We ran r²SCAN on Nb2 V1 (space group P-3m1, trigonal) and found that its average volume per atom is 16.5 Å^3/atom.
When Ag1 Rh1 S2 (space group R-3m, rhombohedral) is calculated with r2SCAN-L, the average volume per atom is 19.6 Å^3/atom.
We ran optB86b-vdW on B2 Pt6 Y1 (space group P6/mmm, hexagonal) and found that its average volume per atom is 16.4 Å^3/atom.
We ran r²SCAN on Ba2 Br5 (space group Ibam, orthorhombic) and found that its average volume per atom is 33.2 Å^3/atom.
We ran HSE on Au2 In2 Pd1 Sb1 (space group R3m, rhombohedral) and found that its average volume per atom is 22.7 Å^3/atom.
When Al1 Ni1 Ru1 Sc1 (space group F-43m, cubic) is calculated with LDA, the average volume per atom is 13.6 Å^3/atom.
When Cu1 Ga1 O2 (space group C2/m, monoclinic) is calculated with MACE-MPA-0+D3(BJ) (machine-learned potential), the average volume per atom is 11.2 Å^3/atom. In experiments on Cu1 Ga1 O2 (R-3m), the volume is 11.32 Å³/atom (diffraction).
We ran HSE on Ba1 La1 O4 Ru1 (space group I4mm, tetragonal) and found that its average volume per atom is 14.4 Å^3/atom.
We ran r²SCAN on CaScAs (space group P4/nmm) and found that its average volume per atom is 23.4 Å^3/atom.
We ran PET-MAD-S 1.6+D3(BJ) (machine-learned potential) on 3R-molybdenum disulfide (space group R3m, rhombohedral) (at a pressure of 4 GPa) and found that its average volume per atom is 16.6 Å^3/atom. In experiments on MoS2 (R3m) at ambient pressure, the volume is 17.61 Å³/atom (diffraction).
We ran TPSS on CaIrO3-type magnesium metagermanate ((100) plane strained biaxially by +0.5%) and found that its average volume per atom is 9.5 Å^3/atom. Measurements on unstrained MgGeO3 (C2/c) find a volume of 10.88 Å³/atom (293 K, diffraction).
When Br2 Ga1 I1 (space group C2/m, monoclinic) is calculated with LDA, the average volume per atom is 34.0 Å^3/atom.
We ran HSE on Al1 Mo1 Sb1 (space group I4mm, tetragonal) and found that its average volume per atom is 16.8 Å^3/atom.
When Li1 Na1 O4 Te1 (space group I-4, tetragonal) is calculated with PET-OMAD-S (machine-learned potential), the average volume per atom is 16.7 Å^3/atom.
When Al1 Au1 S2 (space group C2/c, monoclinic) is calculated with r²SCAN, the average volume per atom is 19.0 Å^3/atom.
When ordered Cs0.5Rb0.5AgTe (space group P-3m1, trigonal) is calculated with LDA, the average volume per atom is 32.9 Å^3/atom.